Calculated properties

When Ge3Si3N8 [Pm] is calculated with PBE+D3(BJ), the calculated E_gap is 3.08 eV.
We ran PBEsol on YLuAl2O6 [I-42m] and found that its formation energy per atom is -3.32 eV per atom.
When ScYBN3 [Imm2] is calculated with MACE-MPA-0 (machine-learned potential) (remark: without LO-TO splitting), the highest Γ-point phonon frequency is 692 cm^-1.
When Ga4Al3As7 [Cm] (Cm order with 48% unlike pairs) is calculated with PBE, the formation energy per atom is -0.40 eV per atom.
We ran r²SCAN on Pt2HgTe3 [P-3m1] (-1% biaxial strain in the (0001) plane) and found that its DOS within ~0.4 eV of EF is 0.222 states/eV per atom, its strain energy Es is 1.937 meV atom⁻¹ and its mean in-plane normal stress in the tension-positive convention is -1.134 GPa.
We ran HSE06 on VNb3O8 [Cmmm] and found that its net magnetic moment μ is 0.33 μ_B/atom.
We ran PBE0@PBE on Na4K4SiGe3As8 [C2] (remark: doubtful: the k-points may have missed a band edge, or a crossing of bands) and found that its calculated E_gap is 2.07 eV.
We ran LDA on ReMoS2Te2 [P-6m2] (at 4.5 GPa) and found that its DOS within ~0.2 eV of EF is 0.448 states/eV per atom.
We ran PBE on PdPtRb4F12 [R-3m] (at 6 GPa) and found that its volume per atom is 15.3 A^3/atom.
We ran Vashishta (force field) on SiO2 [P6222] (-2% biaxial strain in the (11-20) plane) and found that its volume per atom is 13.0 A^3/atom. Experiment gives unstrained SiO2 (P6222) a volume of 13.23 Å³/atom (diffraction).
We ran PBE on TaInSr2O6 [Fm-3m] and found that its volume per atom is 14.0 A^3/atom. As measured, TaInSr2O6 (Fm-3m) has a volume of 13.84 Å³/atom (diffraction).
We ran PBEsol on AlB3N2P2 [R3m] (at 6 GPa) and found that its calculated E_gap is 0.52 eV.